Simulation summary

crystal; space group; case; method; remark; result; expt.
K2NaBiF6; P4/mmm; at 3 GPa; HSE06@PBE; -; calculated band-gap energy 4.38 eV; -
monoclinic IrNi3Ge2Si2; No. 6; +4.5% isotropic strain within the (100) plane; PET-OMat-S (machine-learned potential); -; volume per atom 14.2 Å³/atom; -
tetragonal LaAgSb2; No. 129; -1.2% isotropic strain within the (100) plane; r²SCAN; -; "strain energy per atom 2.921 meV per atom; avg. in-plane stress (+ = tension) -1.437 GPa"; -
InAlSb2; Pmc21; -; HSE06@PBE; -; calculated band-gap energy 1.17 eV; -
rhombohedral Zn2SnGeO6; No. 146; +1.2% isotropic strain within the (0001) plane; PBE+rVV10L; -; calculated band-gap energy 1.93 eV; -
HfTe2; P-3m1; -; LDA; -; volume per atom 27.6 Å³/atom; -
orthorhombic Li2CdCrF7; No. 46; -; PBE+U; -; magnetic moment 0.27 μB/atom; -
orthorhombic HfTiSe4; No. 65; under 6 GPa; PBEsol; -; volume per atom 22.1 Å³/atom; -
trigonal beryllium chloride; No. 164; -; rev-vdW-DF2; -; bulk modulus B0 35 GPa; -
trigonal lanthanum yttrium oxide; No. 156; -; LDA; -; calculated minimum direct energy gap 4.311 eV; -
tetragonal lithium calcium germanate; No. 121; -1.5% (001) biaxial strain, out-of-plane dimension fixed; PBE; -; "strain energy per atom 4.054 meV per atom; avg. in-plane stress (+ = tension) -3.980 GPa"; -
trigonal Zn2HgS2Se; No. 156; -; MACE-MPA-0 (machine-learned potential); -; "elastic stiffness c44 17.25 GPa; Poisson's ratio νH in the Hill approximation 0.332; aggregate compressional wave velocity VP 3.811 km s⁻¹; transverse sound velocity vt of the polycrystalline aggregate 1.913 km s⁻¹; elastic Debye temperature θD 223.4 K"; -
NiMg; Pm-3m; -; PBE; -; volume per atom 14.5 Å³/atom; -
dolomite-type SrB2SnO6; -; -; PBE; -; directionally averaged hole effective mass (harmonic mean) 2.791 m0; -
hexagonal LaAuIn; No. 189; -; r²SCAN; -; formation energy per atom -0.87 eV per atom; -
trigonal Al3P2Sb; No. 156; -; AM05; -; formation energy per atom -0.31 eV per atom; -
trigonal Ga2AlAs3; No. 156; +1.6% isotropic strain within the (0001) plane; GW (G0W0 from PBE); -; calculated band-gap energy 0.86 eV; -
NaNbO3; R3c; -; PBEsol; -; formation energy per atom -2.61 eV per atom; NaNbO3 (orthorhombic perovskite, Pbcm): formation enthalpy = -1299 kJ/mol, or -2.692 eV/atom (powder, 298 K, oxide melt solution calorimetry with thermochemical cycle)
CdCl2-type nickel dichloride; -; under 4.5 GPa; LDA; -; largest single-site spin moment (m_max) 1.335 Bohr magnetons; NiCl2 (CdCl2 type, R-3m) at ambient pressure: ordered moment = 2.11 μB (for Ni)
rhombohedral Zn2PbGeO6; No. 146; -; MACE-MPA-0 (machine-learned potential); -; "elastic stiffness c44 58.39 GPa; Poisson's ratio νH in the Hill approximation 0.326; aggregate compressional wave velocity VP 5.823 km s⁻¹; transverse sound velocity vt of the polycrystalline aggregate 2.958 km s⁻¹; elastic Debye temperature θD 438.8 K"; -
tetragonal KFe2Se2; No. 139; under 1.5 GPa; PBE; doubtful; "unit-cell parameter a 3.814 Å; c 13.16 Å; volumetric mass density 5.356 g/cm³; average nearest-neighbour interatomic distance 2.519 Å; Fe-site bond length averaged over the 4 nearest neighbours 2.312 Å"; -
tetragonal scandium niobate; No. 115; under 6 GPa; GLLB-SC; -; calculated minimum direct energy gap 4.260 eV; ScNbO4 (monoclinic wolframite-type, P2/c) at ambient pressure: band gap = 4.8 eV (powder, UV-vis diffuse reflectance)
cubic Sr2BiFeO6; No. 225; -; r²SCAN; not the ground state; "volumetric mass density 6.677 g/cm³; average nearest-neighbour interatomic distance 2.168 Å; unit-cell parameter a 8.109 Å; Bi-site bond length averaged over the 6 nearest neighbours 2.073 Å"; -
monoclinic ZrSn3S8; No. 12; uniaxial strain ∥ [010]: -0.5%; MACE-MPA-0+D3(BJ) (machine-learned potential); -; "strain energy per atom 0.212 meV per atom; uniaxial stress (tension positive) -0.635 GPa"; -
tetragonal TiMo2; No. 139; -; PET-OMAD-S (machine-learned potential); -; "Hill-averaged shear modulus GH 65.14 GPa; VRH Young's modulus 175.5 GPa; elastic stiffness c11 318.7 GPa; elastic stiffness c12 131.2 GPa; elastic stiffness c13 132.5 GPa; elastic stiffness c33 290.8 GPa"; -
orthorhombic TeSnO4; No. 65; -; PBEsol; -; "volumetric mass density 6.437 g/cm³; average nearest-neighbour interatomic distance 2.098 Å; unit-cell parameter a 6.957 Å; b-axis length 6.973 Å; c 3.300 Å; Sn-site bond length averaged over the 6 nearest neighbours 2.093 Å"; -
orthorhombic AuAgGa4; No. 31; +1.6% isotropic strain within the (010) plane; PET-OMAD-S (machine-learned potential); doubtful: it relaxed to a cell whose proportions differ from the given one's by over 8%; volume per atom 17.6 Å³/atom; -
rhombohedral zinc tin nitride; No. 160; -; optB88-vdW; -; formation energy per atom 0.08 eV per atom; -
In4PAs3; Pmm2; +2.4% biaxial strain in the (001) plane; PBE; -; "unit-cell parameter a 4.440 Å; b-axis length 8.894 Å; c 5.961 Å; volumetric mass density 5.045 g/cm³; average nearest-neighbour interatomic distance 2.654 Å; shortest P–neighbor distance in the first coordination shell 2.614 Å"; -
trigonal InGaP2; No. 156; +4.5% isotropic strain within the (0001) plane; r²SCAN; -; "strain energy per atom 43.75 meV per atom; avg. in-plane stress (+ = tension) 6.343 GPa"; -
orthorhombic Pb3SnTi2O9; No. 65; -; PBEsol; -; calculated band-gap energy 2.37 eV; -
monoclinic Mo3ReS4Te4; No. 6; -; rev-vdW-DF2; -; density of states N(E) averaged over approximately EF ± 0.4 eV 0.361 states/eV per atom; -